First-principles data

## B1 NaF
revPBE+D3 results
a: 4.658 Å
experimental value: a = 4.634 Å (fcc, 299 K)

## cubic SnCsCl3
r²SCANh results
a: 5.565 Å
experimental value: a = 5.504 Å (diffraction)

## orthorhombic BeSiN2
vdW-DF2 results
a: 5.043 Å
b-axis lattice constant: 5.825 Å
cell length c: 4.753 Å
experimental value: a = 4.977, b = 5.747, c = 4.674 Å (diffraction, on the paper's own axes)

## BiRbGeS4 (P21/c)
DFT (PBE) results
a: 6.738 Å
b-axis lattice constant: 6.961 Å
cell length c: 18.304 Å
β angle: 107.55 deg

## H3PO4 (P21/c)
revPBE+D3 results
a: 5.785 Å
b-axis lattice constant: 4.807 Å
cell length c: 11.672 Å
β angle: 95.71 deg

## hexagonal GaInO3
revPBE+D3 results
a: 3.347 Å
cell length c: 12.163 Å
experimental value: a = 3.31, c = 12.039 Å (database record of J. Inorg. Nucl. Chem. 30)

## LuCd4O(BO3)3 (Cm)
rev-vdW-DF2 results
a: 7.946 Å
b-axis lattice constant: 15.785 Å
cell length c: 3.454 Å
β angle: 99.52 deg

## delta-MoN (P63mc)
revPBE+D3 results
a: 5.664 Å
cell length c: 5.630 Å
experimental value: a = 5.725, c = 5.608 Å (hexagonal, N superlattice)

## anti-CdI2-type Ta2C
BLYP results
a: 3.158 Å
cell length c: 4.998 Å
experimental value: a = 3.104, c = 4.939 Å (anti-CdI2 type, neutron powder diffraction)

## In4P6S18 (P21/c)
DFT-LDA results
a: 6.661 Å
b-axis lattice constant: 10.378 Å
cell length c: 17.941 Å
β angle: 107.47 deg

## RbCaF3 (Pm-3m)
RPBE results
a: 4.610 Å
experimental value: a = 4.455 Å (cubic perovskite)

## hydroxyl topaz (Al2SiO6H2) (Pnma)
DFT-LDA results
a: 8.902 Å
b-axis lattice constant: 8.454 Å
cell length c: 4.610 Å

## Cu3Au-type SnPd3
DFT (PBEsol) results
a: 3.974 Å
experimental value: a = 3.968 Å (297 K, X-ray diffraction)

## α-BeH2 (Ibam)
vdW-DF2 results
a: 4.302 Å
b-axis lattice constant: 9.325 Å
cell length c: 7.754 Å
experimental value: a = 4.16, b = 9.082, c = 7.707 Å (diffraction, on the paper's own axes)

## Fe2P-type Pt2Ge (P-62m)
r²SCAN+D3 results
a: 6.694 Å
cell length c: 3.531 Å
experimental value: a = 6.68, c = 3.53 Å (Fe2P type)

## ScF3 (Pm-3m)
HSE06 hybrid DFT results
a: 4.033 Å
experimental value: a = 4.011 Å (ReO3 type, 298 K)

## perovskite YTiO3 (Pnma)
B3LYP results
a: 5.727 Å
b-axis lattice constant: 7.693 Å
cell length c: 5.371 Å
experimental value: a = 5.689, b = 7.609, c = 5.335 Å (293 K, diffraction, on the paper's own axes)

## Eu2O2(SO4) (C2/c)
r²SCAN+D4 results
a: 13.808 Å
b-axis lattice constant: 4.169 Å
cell length c: 8.083 Å
β angle: 107.40 deg

## filled skutterudite CeFe4P12 (Im-3)
LAK results
a: 7.828 Å
experimental value: a = 7.792 Å (filled skutterudite, X-ray diffraction)

## chalcopyrite InLiTe2 (I-42d)
r2SCAN meta-GGA results
a: 6.532 Å
cell length c: 12.671 Å
experimental value: a = 6.398, c = 12.46 Å

## Cr3Si-type AlMo3
LAK results
a: 5.001 Å
experimental value: a = 4.95 Å (A15)

## pyrophanite (TiMnO3)
rev-vdW-DF2 results
a: 5.109 Å
cell length c: 14.185 Å
experimental value: a = 5.14, c = 14.36 Å (E2_2 (ilmenite type))

## rocksalt MnO (Fm-3m)
r²SCAN+U results
a: 4.442 Å
experimental value: a = 4.445 Å (manganosite)

## cotunnite (PbCl2)
HSE06+D3 results
a: 7.538 Å
b-axis lattice constant: 4.497 Å
cell length c: 9.012 Å
experimental value: a = 7.608, b = 4.525, c = 9.03 Å (on the paper's own axes)

## Ru2USi2 (I4/mmm)
r²SCAN+D4 results
a: 4.153 Å
cell length c: 9.521 Å
experimental value: a = 4.129, c = 9.575 Å (diffraction)

## scheelite SrWO4 (I41/a)
revPBE+D3 results
a: 5.455 Å
cell length c: 12.045 Å
experimental value: a = 5.416, c = 11.95 Å (scheelite)

## Y2Fe14B (P42/mnm)
DFT-LDA results
a: 8.248 Å
cell length c: 11.453 Å
experimental value: a = 8.75, c = 12.04 Å (tetragonal, X-ray diffraction)

## skutterudite IrAs3
LAK results
a: 8.606 Å
experimental value: a = 8.467 Å

## IrSe2 (Pnma)
SCAN results
a: 20.986 Å
b-axis lattice constant: 3.748 Å
cell length c: 5.943 Å
experimental value: a = 20.94, b = 3.74, c = 5.93 Å (diffraction, on the paper's own axes)

## LiH3Se2O6 (Pc)
vdW-DF3-opt2 results
a: 5.432 Å
b-axis lattice constant: 7.846 Å
cell length c: 7.058 Å
β angle: 122.21 deg

## Heusler GaTiCo2
r²SCAN+D3 results
a: 5.784 Å
experimental value: a = 5.85 Å

## CeRu2Si2 (I4/mmm)
MS2 results
a: 4.174 Å
cell length c: 9.627 Å
experimental value: a = 4.197, c = 9.797 Å (body-centred tetragonal ThCr2Si2 type, diffraction)